{"formula": "La4As3P", "sg": "Pm-3m, #221", "xc": "LDA", "energy of formation [eV per atom]": -1.54}
{"formula": "TiW2", "sg": "I4/mmm, #139", "xc": "PET-OMAD-S (machine-learned potential)", "remark": "without LO-TO splitting", "top optical phonon [cm⁻¹]": 249}
{"formula": "WMoC", "sg": "P3m1, #156", "xc": "PET-OMat-S (machine-learned potential)", "bulk modulus [GPa]": 279}
{"formula": "ThCr2Si2-type SrCo2Si2", "sg": "I4/mmm, #139", "xc": "PET-OMAD-S (machine-learned potential)", "elastic constant C44 [GPa]": 87.11, "Poisson's ratio (Hill average)": 0.187, "longitudinal speed of sound in a polycrystal [km/s]": 5.744, "transverse speed of sound in a polycrystal [km/s]": 3.563, "elastic Debye temperature [K]": 465.4}
{"formula": "kotulskite (PdTe)", "sg": "P6_3/mmc, #194", "case": "uniaxial [0001] strain of -3.6%, laterally clamped", "xc": "PBEsol", "resistivity times mean free path, ρλ (in the basal plane) [10⁻¹⁶ Ω m²]": 10.86, "resistivity times mean free path, ρλ (along c) [10⁻¹⁶ Ω m²]": 6.669, "energy relative to the unstrained cell [meV/atom]": 16.20, "uniaxial stress, positive in tension [GPa]": -7.202}
{"formula": "LaScO3", "sg": "P-6m2, #187", "xc": "PBEsol", "density [g/cm³]": 4.210, "mean distance to the nearest neighbour [Å]": 2.210, "lattice constant a [Å]": 5.939, "lattice constant c [Å]": 2.994, "mean distance from the Sc site to its 6 nearest neighbours [Å]": 2.164, "measured": "LaScO3 (perovskite, Pnma): density = 5.786 g/cm³ (from unit-cell volume)"}
{"formula": "TiSiC2", "sg": "P-4m2", "xc": "LDA", "elastic constant C33 [GPa]": 317.1, "elastic constant C44 [GPa]": 65.40, "Poisson's ratio (Hill average)": 0.335, "longitudinal speed of sound in a polycrystal [km/s]": 9.049, "transverse speed of sound in a polycrystal [km/s]": 4.507, "elastic Debye temperature [K]": 669.2}
{"formula": "B2NP", "sg": "P3m1, #156", "case": "+0.8% uniaxial strain parallel to [1-100]", "xc": "GFN1-xTB (tight binding)", "theoretical band gap [eV]": 1.05}
{"formula": "Hf3TiC4", "sg": "Pm-3m, #221", "xc": "PET-OMAD-S (machine-learned potential)", "shear modulus (Hill average) [GPa]": 158.2, "Young's modulus (Hill average) [GPa]": 387.5, "highest zone-centre vibration of the computed cell [cm⁻¹]": 592.6, "energy of mixing from TiC and HfC in the Fm-3m structure [meV/atom]": 44.54, "Poisson's ratio (Hill average)": 0.225, "longitudinal speed of sound in a polycrystal [km/s]": 6.318}
{"formula": "InAlSb2", "sg": "P-4m2", "xc": "PBEsol", "lowest optical phonon at the zone centre (negative if imaginary) [cm⁻¹]": 47.75, "mean lattice thermal conductivity at 300 K [W/(m K)]": 13.29, "lattice thermal conductivity across the c axis at 300 K [W/(m K)]": 14.35, "lattice thermal conductivity along the c axis at 300 K [W/(m K)]": 11.15, "mean lattice thermal conductivity at 300 K with a single isotope of each element [W/(m K)]": 13.37}
{"formula": "GeSi3", "sg": "P3m1", "case": "-0.8% biaxial strain in the (0001) plane", "xc": "Tersoff (force field)", "energy relative to the unstrained cell [meV/atom]": 1.733, "mean in-plane stress, positive in tension [GPa]": -1.698}
{"formula": "O3-NaRhO2", "sg": "R-3m", "xc": "WC", "volume [Å³ per atom]": 10.9, "measured": "volume = 10.75 Å³/atom (diffraction)"}